First-principles data

crystal & symmetry & case & functional & volume [Å³ per atom] & experimental value \\
\hline
lithium niobium oxide Li7NbO6 & R3, rhombohedral & (10-10)-plane biaxial strain: +1% & PET-OMAD-S (machine-learned potential) & 9.3 & - \\
intermetallic TiW4Ru5 & P4/mmm, tetragonal & - & r²SCAN & 14.7 & - \\
PtNiGeSi & Pm, monoclinic & (100)-plane biaxial strain: +1% & PET-OMat-S (machine-learned potential) & 14.6 & - \\
barium strontium niobium oxide Ba2SrNb3O9 & P4/mmm, tetragonal & - & GGA-PBE & 13.8 & - \\
tin tungsten oxide SnW3O8 & R-3, rhombohedral & - & GGA-PBEsol & 11.5 & - \\
intermetallic Na6ZnSn2 & C2/m, monoclinic & (010)-plane biaxial strain: -0.8% & r²SCAN & 27.4 & unstrained Na6ZnSn2 (C2/m): volume 28.26 Å³/atom (293 K, diffraction) \\
YLuSe2F2 & R-3m, rhombohedral & (0001)-plane biaxial strain: +0.8% & GGA-PBE & 21.2 & - \\
TlGaBi2 & P4/mmm & at 1.5 GPa & PET-MAD-S 1.6 (machine-learned potential) & 28.3 & - \\
Al3P2As & Imm2, orthorhombic & - & PET-MAD-S 1.6 (machine-learned potential) & 21.3 & - \\
rocksalt yttrium antimonide & - & pressurized to 3 GPa & PW91 & 28.5 & YSb (Fm-3m) at ambient pressure: volume 29.28 Å³/atom (diffraction) \\
cobalt palladium nickel germanide CoPdNi2Ge4 & Pm, monoclinic & (001)-plane biaxial strain: -2.4% & PET-OMat-S (machine-learned potential) & 14.0 & - \\
B2 RuAl & Pm-3m & +2.4% uniaxial strain along [001] & GGA-PBE & 13.7 & unstrained RuAl (Pm-3m): volume 13.39 Å³/atom (diffraction) \\
face-centered cubic tungsten & - & - & LDA & 15.6 & W (Im-3m): volume 15.85 Å³/atom (298 K, diffraction) \\
titanium tungsten silicide TiWSi4 & Cmmm, orthorhombic & - & MACE-MPA-0 (machine-learned potential) & 13.4 & - \\
Au & Fm-3m & - & revPBE & 18.3 & volume 16.96 Å³/atom (diffraction) \\
intermetallic NiInSn & Cm, monoclinic & - & GGA-PBEsol & 19.4 & - \\
HfNb2CN2 & P3m1, trigonal & (0001)-plane biaxial strain: +3% & SevenNet-0 (machine-learned potential) & 11.7 & - \\
Sc2Al3B3N8 & Pm, monoclinic & - & GGA-PBEsol & 9.4 & - \\
intermetallic LiPtAuGa & F-43m, cubic & - & GGA-PBEsol & 15.0 & - \\
bcc vanadium & - & pressurized to 7.5 GPa & GGA-PBEsol & 12.5 & V (Im-3m) at ambient pressure: volume 13.78 Å³/atom (diffraction) \\
PbSiCSn & R3m & - & rVV10 & 20.7 & - \\
alpha-gallium nitride & - & - & optB88-vdW & 11.9 & volume 11.52 Å³/atom (diffraction) \\
intermetallic CoAl2 & P-3m1, trigonal & pressurized to 8 GPa & GGA-PBEsol & 12.6 & - \\
ZrSeS & P-3m1 & - & rev-vdW-DF2 & 23.7 & - \\